First-principles data

HSE gives the (010) facet of orthorhombic Au3In4Sb2 (Immm) (9.4 Å thick layer) a work function of 4.5 eV.
HSE gives the (110) facet of orthorhombic Sr2Au2Bi (Cmmm) (4.5 Å thick layer) (remark: doubtful) a work function of 3.2 eV.
GGA-PBEsol gives the (110) facet of tetragonal Nb8W (I4/mmm) (13.8 Å thick layer) a work function of 4.6 eV.
GGA-PBEsol gives the (11-20) surface of Nb2CP (P63/mmc) (6.5 Å film) a work function of 4.2 eV.
r²SCAN+rVV10 predicts that the (010) facet of monoclinic Y4RhNi (C2/c) (13.1 Å thick layer) has a work function of 3.0 eV.
HISS predicts that the (100) facet of tetragonal TiPt3 (I4/mmm) (9.7 Å thick layer) has a work function of 4.7 eV. In the lab, TiPt3 (Pm-3m) shows a work function of 5.02 eV (single crystal, (111) face, ultraviolet photoelectron spectroscopy).
r²SCAN predicts that the (110) surface of LiScPdSn (F-43m) (11.4 Å film) has a work function of 2.9 eV.
r²SCAN+SOC predicts that the (100) facet of tetragonal CaRuB (P4/nmm) (9.9 Å thick layer) has a work function of 3.5 eV.